Simulation summary

Task: estimate the DFT-LDA result for TaTi3Si4 (Pmmm) (-1.2% biaxial strain in the (100) plane).
Answer: lattice constant a 3.571 Å, lattice constant b 4.225 Å, lattice constant c 7.437 Å, density 6.464 g/cm³, mean distance to the nearest neighbour 2.568 Å and shortest distance from Ta to its first shell of neighbours 2.608 Å

Q: What does PET-OMat-S (machine-learned potential) give for the barium gallium arsenide BaGa₂As₂ (P2₁/c) (-1.2% biaxial strain parallel to (001))?
A: The energy relative to the unstrained cell is 1.329 meV/atom and the mean in-plane stress, positive in tension is -0.662 GPa.

Task: estimate the r²SCAN result for Cr₂CN (R-3m) (ferromagnetic order).
Answer: density of states within about 0.2 eV of the Fermi level 0.528 states/eV per atom, mean Fermi velocity 3.079 10⁵ m/s, spin polarisation near the Fermi level 70.42 % and largest spin moment on one atom 2.426 μB

Q: What does GGA-PBEsol give for intermetallic FeCo (R-3m)?
A: The magnetic moment is 2.0 μB per atom.
When FeCo (CsCl type (B2), Pm-3m) is measured, the saturation moment per atom is 2.35 μB (atomically ordered).

Q: What does PET-OMat-S (machine-learned potential) give for cubic GaP (uniaxial [110] strain of +1%)?
A: The energy relative to the unstrained cell is 0.764 meV/atom and the uniaxial stress, positive in tension is 1.197 GPa.

Q: What does PET-OMAD-S (machine-learned potential) give for Ga₄SbAs₂P (P-42m)?
A: The volume is 23 Å³ per atom.

Q: What does SevenNet-0 (machine-learned potential) give for Ga₂AlP₂Sb (P3m1) (keeping the Ga₂AlAs₂Sb lattice)?
A: The elastic constant C44 is 22.78 GPa, the Poisson's ratio (Hill average) is 0.207, the longitudinal speed of sound in a polycrystal is 4.147 km/s, the transverse speed of sound in a polycrystal is 2.522 km/s and the elastic Debye temperature is 281.7 K.

Task: estimate the DFT-LDA result for Ge2BiSbTe5 (R3m) (at 3 GPa).
Answer: volume 28 Å³ per atom

Q: What does GGA-PBE give for SnO2 (Fd-3m)?
A: The volume is 30 Å³ per atom.
Experimentally, SnO2 (P42/mnm) has a volume of 11.92 Å³/atom (diffraction).

Q: What does HSE06@PBE give for an ultrathin sheet of GeSe?
A: The calculated band gap is 1.3 eV.

Task: estimate the GGA-PBEsol result for orthorhombic tridymite (SiO₂) (C222₁) (-0.8% biaxial strain parallel to (100)).
Answer: energy relative to the unstrained cell 0.891 meV/atom and mean in-plane stress, positive in tension -0.626 GPa

Q: What does GGA-PBE give for MnCoB2 (Amm2)?
A: The density of states within about 0.2 eV of the Fermi level is 0.713 states/eV per atom, the mean Fermi velocity is 2.181 10⁵ m/s, the spin polarisation near the Fermi level is -37.31 % and the largest spin moment on one atom is 1.646 μB.